{"compound": "Hg4Cd2Se3S3", "space_group": "P1", "system": "+1% biaxial strain in the (010) plane", "method": "PET-MAD-S 1.6 (machine-learned potential)", "atomic volume [Å3/atom]": 28}
{"compound": "Mg2Pb2SnSe5", "space_group": "I4/mmm", "system": "at 4 GPa", "method": "PET-OMAD-S (machine-learned potential)", "atomic volume [Å3/atom]": 23}
{"compound": "minrecordite (ZnCaC2O6)", "method": "r²SCAN", "atomic volume [Å3/atom]": 11}
{"compound": "Bi3AuPd4Ba2", "space_group": "P-4m2", "method": "r²SCAN+SOC", "atomic volume [Å3/atom]": 25}
{"compound": "CdNb2O6", "space_group": "Pbcn", "method": "GGA-PBEsol", "atomic volume [Å3/atom]": 12}
{"compound": "InFeHf2", "space_group": "P4/mmm", "method": "GGA-PBEsol", "remark": "doubtful", "atomic volume [Å3/atom]": 18}
{"compound": "ScMgNO", "space_group": "Pbcm", "method": "PET-MAD-S 1.6 (machine-learned potential)", "atomic volume [Å3/atom]": 12}
{"compound": "PtCo3Fe4B4", "space_group": "Amm2", "method": "GGA-PBEsol", "atomic volume [Å3/atom]": 9}
{"compound": "VSe", "space_group": "P6_3/mmc", "method": "GGA-PBEsol", "remark": "not the ground state", "atomic volume [Å3/atom]": 17, "experimental value": "volume 16.59 Å³/atom (diffraction)"}
{"compound": "Hf5Si2N3", "space_group": "R-3m", "method": "GGA-PBEsol", "atomic volume [Å3/atom]": 14}
{"compound": "GaInPAs", "space_group": "Pmm2", "method": "r²SCAN", "atomic volume [Å3/atom]": 24}
{"compound": "Mg5Eu", "space_group": "P6/mmm", "method": "HSE", "atomic volume [Å3/atom]": 28, "experimental value": "Mg5Eu (P63/mmc): volume 28.07 Å³/atom (diffraction)"}
{"compound": "Pb5Se4Te", "space_group": "I4/mmm", "method": "PET-OMat-S (machine-learned potential)", "atomic volume [Å3/atom]": 31}
{"compound": "PbCd4Te5", "space_group": "R-3m", "system": "at 1.5 GPa", "method": "GGA-PBEsol", "atomic volume [Å3/atom]": 27}
{"compound": "MgAgAlSe3", "space_group": "Cm", "method": "r²SCAN", "atomic volume [Å3/atom]": 25}
{"compound": "NiCoPt5Fe3", "space_group": "Pm", "method": "PET-OMat-S (machine-learned potential)", "atomic volume [Å3/atom]": 13}
{"compound": "BaO2", "space_group": "I41/amd", "method": "GGA-PBEsol", "remark": "doubtful", "atomic volume [Å3/atom]": 24, "experimental value": "BaO2 (I4/mmm): volume 16.52 Å³/atom (diffraction)"}
{"compound": "CrB-type ScSi", "space_group": "Cmcm", "system": "+3% biaxial strain in the (100) plane", "method": "mBEEF", "atomic volume [Å3/atom]": 19}
{"compound": "Zn3PdBa", "space_group": "Pm-3m", "system": "at 2 GPa", "method": "r²SCAN", "atomic volume [Å3/atom]": 23}
{"compound": "BeTl2GeTe4", "space_group": "Fmm2", "method": "r²SCAN", "atomic volume [Å3/atom]": 30}
{"compound": "CoLu", "space_group": "Pm-3m", "method": "PET-OMat-S (machine-learned potential)", "atomic volume [Å3/atom]": 17}
{"compound": "MgCaRb2Sb2", "space_group": "P-4m2", "system": "+0.5% uniaxial strain along [001]", "method": "SCAN0", "atomic volume [Å3/atom]": 37}
{"compound": "C4H5N3O2", "space_group": "P1", "system": "at 3 GPa", "method": "r²SCAN+D3(BJ)", "atomic volume [Å3/atom]": 8, "experimental value": "C4H5N3O2 (P1) at ambient pressure: volume 9.69 Å³/atom (105 K, diffraction)"}
{"compound": "GaAlSc2N4", "space_group": "Pm", "system": "at 20 GPa", "method": "PET-MAD-S 1.6 (machine-learned potential)", "atomic volume [Å3/atom]": 11}
{"compound": "MgSc4Ir2", "space_group": "R-3m", "method": "HSE03", "atomic volume [Å3/atom]": 20}
{"compound": "Co5Rh4", "space_group": "I4/mmm", "method": "GGA-PBEsol", "atomic volume [Å3/atom]": 12}
{"compound": "PbCoRuO6", "space_group": "P312", "system": "-2.25% uniaxial strain along [0001]", "method": "GGA-PBEsol", "atomic volume [Å3/atom]": 12}
{"compound": "GeHf4S7Se3", "space_group": "P3m1", "method": "r²SCAN+rVV10", "atomic volume [Å3/atom]": 23}
{"compound": "MgAuAs", "space_group": "P63/mmc", "method": "PET-OMat-S (machine-learned potential)", "atomic volume [Å3/atom]": 20}
{"compound": "AcLaBa2O4Cl2", "space_group": "Amm2", "method": "MACE-MPA-0 (machine-learned potential)", "atomic volume [Å3/atom]": 24}
{"compound": "Zn2BeCdS4", "space_group": "I-42m", "method": "GGA-PBEsol", "atomic volume [Å3/atom]": 19}
{"compound": "ZnPt5Si", "space_group": "P4/mmm", "method": "HSE", "atomic volume [Å3/atom]": 15}